Task: estimate the hybrid DFT (HSE06) result for Fe3TiO6 (#146).
Answer: E_g (HSE06) 1.18 eV

Task: estimate the DFT (r2SCAN) result for ScNiC2 (#129).
Answer: theoretical density 5.22 g cm⁻³, cohesive energy 6.35 eV per atom and D(E_F) 0.416 per eV per atom

Q: What does DFT (PBE) give for EuBi2O4I (#123)?
A: The volume is 19.4 Å³ per atom.
Experiment gives it a volume of 18.52 Å³/atom (diffraction).

Task: estimate the r²SCAN+rVV10 result for MnWCl7 (#12).
Answer: volume 24.5 Å³ per atom

Q: What does DFT (r2SCAN) give for ordered Ba0.5Sr0.5ThO3 (#155)?
A: The magnetic moment is 0.00 μ_B/atom.

Q: What does DFT (PBEsol) give for KAg(CO3)F (Pmc21)?
A: The magnetic moment is 0.00 μ_B/atom.

Task: estimate the DFT (r2SCAN) result for ordered MnSe0.25S0.75 (#215).
Answer: volume 22.1 Å³ per atom

Q: What does r²SCAN+U give for CsFeO2 (#19)?
A: The theoretical density is 4.91 g cm⁻³ and the formation energy with respect to competing phases is -110 meV atom⁻¹.

Q: What does r²SCAN, harmonic give for lithium metaborate (#36)?
A: The r2SCAN frequency of the lowest optical mode at Γ (negative values denote imaginary frequencies) is 70 cm^-1, the r2SCAN wavenumber of the highest optical mode at Γ excluding the non-analytical term is 1495 cm^-1, the minimum r2SCAN phonon frequency at cell-doubling zone-boundary points (negative if imaginary) is -21 cm^-1 and the highest lattice vibrational frequency from the r2SCAN meta-GGA is 1602 cm^-1.

Task: estimate the DFT (PBE) result for Hg2ZnSe2Cl2 (#24).
Answer: theoretical density 5.67 g cm⁻³ and cohesive energy 1.99 eV per atom

Task: estimate the PBE+U result for NaMn2CrO6 (C2/c) (remark: the magnetic order is undecided).
Answer: maximum on-site magnetic moment 2.88 μB, μ_0M_s 0.82 T and E(lowest non-FM order) − E(FM) 0.0 meV per magnetic atom

Q: What does hybrid DFT (HSE06) give for ordered Cs1.5Li1.5As (#189)?
A: The calculated smallest direct band-gap energy E_g,dir is 0.74 eV.

Task: estimate the hybrid DFT (HSE06) result for Li2Ga2O(BO3)2 (P21/m).
Answer: volume 11.7 Å³ per atom

Task: estimate the r²SCANh result for rubidium tantalate (#221).
Answer: calculated band gap E_g 3.32 eV

Q: What does DFT (r2SCAN) give for CaBe2AsP (#62)?
A: The volume is 16.3 Å³ per atom.

Task: estimate the DFT (r2SCAN) result for CaNi2Ge (R-3m).
Answer: magnetic moment 0.00 μ_B/atom

Task: estimate the DFT (PBE) result for Os5ZnB4 (#187).
Answer: volume 11.3 Å³ per atom

Q: What does DFT (PBE) give for FeTiTaO6 (#102)?
A: The calculated smallest direct band-gap energy E_g,dir is 0.74 eV.

Task: estimate the DFT (r2SCAN) result for half-Heusler LiGaSn.
Answer: magnetic moment 0.00 μ_B/atom

Task: estimate the DFT (PBE) result for CsSiBO4 (#186).
Answer: theoretical density 4.19 g cm⁻³, formation energy with respect to competing phases 122 meV atom⁻¹ and cohesive energy 5.83 eV per atom

Task: estimate the DFT (PBEsol) result for Lu2YFe3Al3 (#166) (remark: the magnetic order is undecided).
Answer: maximum on-site magnetic moment 1.68 μB, μ_0M_s 0.00 T, magnitude of the spin polarization at the Fermi level 0.0 % and E(lowest non-FM order) − E(FM) -4 meV per magnetic atom

Q: What does r²SCAN+rVV10 give for BaBiTeS2 (#5)?
A: The volume is 30.5 Å³ per atom.

Task: estimate the hybrid DFT (HSE06) result for tungsten trioxide (#33).
Answer: calculated smallest direct band-gap energy E_g,dir 3.27 eV
Measurements on WO3 (P21/c) find a smallest direct gap of 3.5 eV (direct optical gap, photoelectrochemical).

Q: What does DFT (r2SCAN) give for V3IrN (#167)?
A: The magnetic moment is 0.00 μ_B/atom.

Task: estimate the DFT (PBE) result for lanthanum chromate(V) (#141).
Answer: E_f -2.65 eV per atom

Task: estimate the DFT (r2SCAN) result for RbInO2 (#122).
Answer: magnetic moment 0.00 μ_B/atom

Q: What does DFT (r2SCAN) give for Li5NiN3 (Cm)?
A: The theoretical density is 2.63 g cm⁻³ and the cohesive energy is 3.30 eV per atom.

Task: estimate the hybrid DFT (HSE06) result for Cs2Ni2PdS4 (#69).
Answer: calculated smallest direct band-gap energy E_g,dir 2.55 eV

Q: What does DFT (r2SCAN) give for Ni2Te (R-3m)?
A: The magnetic moment is 0.00 μ_B/atom.

Q: What does PBEsol+DMFT at 600 K with J = 1 eV and a fixed double counting give for LuCo5 (P6/mmm) (j: 1.0, double counting: fixed, kelvin: 600)?
A: The proportion of states on the magnetic ions at the poorer edge of the DMFT band gap, defined as 0 if the gap is absent or set by a broad band is 0.0 %.

Q: What does DFT (PBE) give for PbS2O3 (#2)?
A: The magnetic moment is 0.00 μ_B/atom.

Task: estimate the DD-RSH-CAM with spin-orbit coupling result for Cs2CuSb (#63).
Answer: calculated band gap E_g 2.36 eV